Simulation summary

HfZr<sub>2</sub>C<sub>3</sub> (#156), -0.8% biaxial strain in the (0001) plane / PBEsol / total energy per atom referenced to zero strain 1.394 meV per atom / ⟨σ<sub>∥</sub>⟩ (tension positive) -1.776 GPa
CuZnHgBSe<sub>4</sub> (#82) / r²SCAN / V/N 20.9 Å3/atom
MnAl (#123), at 5 GPa / HSE06 / DOS within ~0.2 eV of E<sub>F</sub> 0.305 states/eV per atom / near-E<sub>F</sub> spin polarization -48.29 % / highest spin moment of any atom 3.810 Bohr magnetons; vs experiment: MnAl (τ, P4/mmm) at ambient pressure: ordered moment = 1.94 μB (for Mn)
Sr<sub>2</sub>OsRuFe<sub>2</sub>Si<sub>4</sub> (#21) / HSE06 (remark: not the ground state) / DOS within ~0.2 eV of E<sub>F</sub> 0.272 states/eV per atom / near-E<sub>F</sub> spin polarization 15.53 % / highest spin moment of any atom 2.939 Bohr magnetons
ZnBAlS4 (I-4) / HSE06+BSE / refractive index n at 589 nm with electron-hole interaction 2.482
InGa5Te4 (Cm) / PBEsol / ΔH<sub>f</sub> -0.17 eV/atom
AgCu2AsSe4 (I-42m) / PET-MAD-S 1.6 (machine-learned potential) / elastic stiffness constant C<sub>44</sub> 22.82 GPa / isotropic Poisson ratio (VRH) 0.366 / longitudinal sound velocity v<sub>l</sub> (polycrystalline) 3.846 km s⁻¹ / S-wave velocity of the polycrystalline material 1.767 km s⁻¹ / Θ<sub>D</sub> (elastic) 209.1 K
VSi<sub>2</sub> (#70) / SevenNet-l3i5 (machine-learned potential) / ΔH<sub>f</sub> -0.50 eV/atom; vs experiment: VSi2 (P6222): formation enthalpy = -30 kcal/mol (298 K)
L12 Ni<sub>3</sub>Pd (#221) / PBEsol / V/N 11.5 Å3/atom
ScPt<sub>2</sub>Cd (#119) / MACE-MPA-0 (machine-learned potential) / elastic stiffness constant C<sub>44</sub> 56.17 GPa / isotropic Poisson ratio (VRH) 0.350 / longitudinal sound velocity v<sub>l</sub> (polycrystalline) 3.957 km s⁻¹ / S-wave velocity of the polycrystalline material 1.900 km s⁻¹ / Θ<sub>D</sub> (elastic) 245.4 K
SrCaPt<sub>3</sub>Zn (#160), -0.75% uniaxial strain along [1-100] / PBEsol (remark: without LO-TO splitting) / ω<sub>max</sub>(Γ) 228 cm^-1
Al<sub>2</sub>O<sub>3</sub> (#148) / PET-OMAD-S+D3(BJ) (machine-learned potential) / V/N 8.9 Å3/atom; vs experiment: Al2O3 (R-3c): volume = 8.48 Å³/atom (diffraction)